Simulation summary

3R-La2Ni7, -2% biaxial strain in the (0001) plane by DFT (PBEsol) -> unit-cell edge length a 4.852 angstrom, c-axis length 36.99 angstrom, crystal density 9.098 g cm⁻³, average nearest-neighbor distance 2.519 angstrom, shortest Ni–X distance (X in the first shell) 2.422 angstrom, largest Ni–ligand distance in the first coordination shell 2.801 angstrom [experimental value: unstrained La2Ni7 (Ce2Ni7 type, P63/mmc): density 8.345 g/cm³ (single crystal, 293 K, X-ray density, single-crystal X-ray diffraction)]
platinum monosilicide [#225] by SevenNet-l3i5 (machine-learned potential) -> formation energy per atom -0.40 eV/atom [experimental value: PtSi (Pnma): formation enthalpy -120 kJ/mol, or -0.62 eV/atom (298.15 K)]
Sr2FeTaO6 [P4/mmm] by DFT (PBEsol) (remark: doubtful) -> atomic volume 12.3 Å^3/atom [experimental value: Sr2FeTaO6 (P21/c): volume 12.57 Å³/atom (diffraction)]
L10 FePt [P4/mmm] by LDA (VWN) -> net magnetization 1.57 μB per atom [experimental value: net moment 1.7 μB/atom]
Al3Co [#221] by DFT (PBEsol) -> bulk modulus B 137 GPa
FeCo2Ni [#65] by DFT (PBE) (remark: without LO-TO splitting) -> highest-frequency Γ mode without LO–TO splitting 283 cm-1
delta-MoN [P63mc], +1.2% biaxial strain in the (0001) plane by r2SCAN meta-GGA -> near-Fermi-level density of states (DOS, window half-width ≈ 0.4 eV) 0.371 states/eV per atom
MnFe3Co2Ni2 [#69], +2% biaxial strain in the (001) plane, other dimensions held by DFT-LDA -> near-Fermi-level density of states (DOS, window half-width ≈ 0.2 eV) 1.150 states/eV per atom, DOS spin polarization near EF -66.50 %, maximum local spin moment 3.116 μ_B
TiFeCl6, two-dimensional (2D) nanosheet by DFT (PBEsol) -> average nearest-neighbor distance 2.360 angstrom, thickness d from the bottommost to the topmost atom 2.741 angstrom, unit-cell edge length a 6.005 angstrom, Ti-site bond length averaged over the 6 nearest neighbours 2.353 angstrom
NiCuAl2 [P4/mmm], -0.5% biaxial strain in the (100) plane by revPBE -> near-Fermi-level density of states (DOS, window half-width ≈ 0.2 eV) 0.224 states/eV per atom, average Fermi velocity 9.261 10⁵ m/s
SrAs2O6 [P-31m], at 4 GPa by DFT-LDA (remark: without LO-TO splitting) -> highest-frequency Γ mode without LO–TO splitting 763 cm-1
WMo3S6Se2 [#8], at 2 GPa by GFN1-xTB (tight binding) (remark: doubtful: it relaxed to a cell whose proportions differ from the given one's by over 8%) -> calculated band gap Eg 1.19 eV
magnesium monoxide [#216] by DFT (PBE) -> static dielectric constant 6.1 [experimental value: MgO (phase not stated): static permittivity 9.65 (298 K, 10 kHz to 1 MHz)]
yttrium orthotantalate [#4] by DFT (PBE) -> atomic volume 12.2 Å^3/atom [experimental value: YTaO4 (P2/c): volume 12.22 Å³/atom (diffraction)]
TaWMo2 [#10], -2% biaxial strain in the (001) plane by EAM (force field) -> atomic volume 15.9 Å^3/atom
In3AlAs4 [#156] by DFT (PBEsol) -> bulk modulus B 57 GPa
defect chalcopyrite CdGa2Te4 [I-4] by HSE06@PBE -> calculated band gap Eg 1.75 eV
monoclinic MnSb2S4, +1.5% biaxial strain in the (001) plane by r2SCAN meta-GGA -> maximum local spin moment 4.404 μ_B
LaCoF6 [#132] by PBE+U -> net magnetization 0.50 μB per atom
CdZn3S4 [#156], -1.5% biaxial strain in the (0001) plane by DFT (PBEsol) -> atomic volume 20.1 Å^3/atom
Sn2Te3S [#8], +1.5% biaxial strain in the (010) plane by r2SCAN+D3(BJ) -> largest Te–ligand distance in the first coordination shell 3.898 angstrom, out-of-plane strain normal to (010) -1.024 %
PbSnS2 [#123], on the lattice of PbSnSe2 by PW91 -> Hill-averaged shear modulus GH 25.19 GPa, isotropic Young's modulus in the Voigt–Reuss–Hill (VRH) scheme 60.67 GPa, C11 66.19 GPa, C12 23.70 GPa, C13 12.41 GPa, C33 78.56 GPa
Y3InP4 [#221] by r2SCAN meta-GGA -> Hill-averaged Poisson ratio 0.244, polycrystalline longitudinal sound velocity 5.858 km/s, speed of sound (shear waves, polycrystal) 3.409 km/s, θD^el 397.5 K
HfCrSb2 [#164] by DFT (PBEsol) (remark: not the ground state) -> atomic volume 21.7 Å^3/atom